Ti5Ir (Cmmm) by DFT (r2SCAN) (remark: without LO-TO splitting) -> highest zone-center phonon 278 cm-1
rock-salt AgBr by hybrid DFT (HSE06) (remark: without LO-TO splitting) -> highest zone-center phonon 68 cm-1 [experiment: highest zone-centre phonon = 79 cm⁻¹ (290 K, far-infrared reflection)]
RhIrAl2 (Fm-3m, no. 225) by DFT (LDA) (remark: without LO-TO splitting) -> highest zone-center phonon 348 cm-1
InGa5P4As2 (P1) by PET-OMat-S (machine-learned potential) (remark: without LO-TO splitting) -> highest zone-center phonon 357 cm-1
SrSeO4 (I4_1/a, no. 88), -2.25% (001) biaxial strain by DFT (PBEsol) (remark: without LO-TO splitting) -> highest zone-center phonon 864 cm-1
Mg3HgS4 (P-43m, no. 215), +2% (110) biaxial strain by DFT (PBEsol) (remark: without LO-TO splitting) -> highest zone-center phonon 333 cm-1
Ba2Bi2O7 (Imma, no. 74) by hybrid DFT (HSE06) (remark: without LO-TO splitting) -> highest zone-center phonon 666 cm-1
MoPt2-type VPt2 (Immm, no. 71) by PET-OMAD-S (machine-learned potential) (remark: without LO-TO splitting) -> highest zone-center phonon 238 cm-1
CsRbK2ZnP2 (R3m) by DFT (PBEsol) (remark: without LO-TO splitting) -> highest zone-center phonon 413 cm-1
ScNi4Pb (Cmmm), on the lattice of ScNi4Ga by MACE-MPA-0 (machine-learned potential) (remark: without LO-TO splitting) -> highest zone-center phonon 421 cm-1
Ge5SSe3Te (R3m, no. 160), under 6 GPa pressure by DFT (PBEsol) (remark: without LO-TO splitting) -> highest zone-center phonon 248 cm-1
Rb2NaInI4 (P2/m, no. 10) by DFT (r2SCAN) (remark: without LO-TO splitting) -> highest zone-center phonon 112 cm-1
Zn2PBr (I-42d, no. 122), under uniaxial strain of -1.5% in the [001] direction by r2SCAN+D3(BJ)-ATM (remark: without LO-TO splitting) -> highest zone-center phonon 417 cm-1
TeSe2 (C2, no. 5), under uniaxial strain of -2% in the [010] direction by HSE06+D3 (remark: without LO-TO splitting) -> highest zone-center phonon 239 cm-1
Zn2SeTe (P3m1, no. 156) by DFT (LDA) (remark: without LO-TO splitting) -> highest zone-center phonon 242 cm-1
YCuPdIn (F-43m), on the lattice of YPtPdIn by hybrid DFT (HSE06) (remark: without LO-TO splitting) -> highest zone-center phonon 172 cm-1
Ga2Al2N3P (Cm) by MACE-MPA-0 (machine-learned potential) (remark: without LO-TO splitting) -> highest zone-center phonon 616 cm-1
MgGa2Se4 (P-42m, no. 111) by SOGGA (remark: without LO-TO splitting) -> highest zone-center phonon 303 cm-1
WNi2 (P6/mmm) by WC (remark: without LO-TO splitting) -> highest zone-center phonon 349 cm-1
CuIn5 (P4/mmm, no. 123) by PET-OMat-S (machine-learned potential) (remark: without LO-TO splitting) -> highest zone-center phonon 129 cm-1
K2PtP2 (Cmcm) by hybrid DFT (HSE06) (remark: without LO-TO splitting) -> highest zone-center phonon 518 cm-1
In5PAs3Sb (R3m, no. 160) by PET-OMat-S+D3(BJ) (machine-learned potential) (remark: without LO-TO splitting) -> highest zone-center phonon 302 cm-1
CuIn (P6_3/mmc, no. 194), under uniaxial strain of +1.5% in the [1-100] direction by DFT (LDA) (remark: doubtful: the k-mesh, or the interpolation on it, may be too coarse; without LO-TO splitting) -> highest zone-center phonon 264 cm-1
Na2AgF3 (Immm, no. 71) by DFT (r2SCAN) (remark: without LO-TO splitting) -> highest zone-center phonon 304 cm-1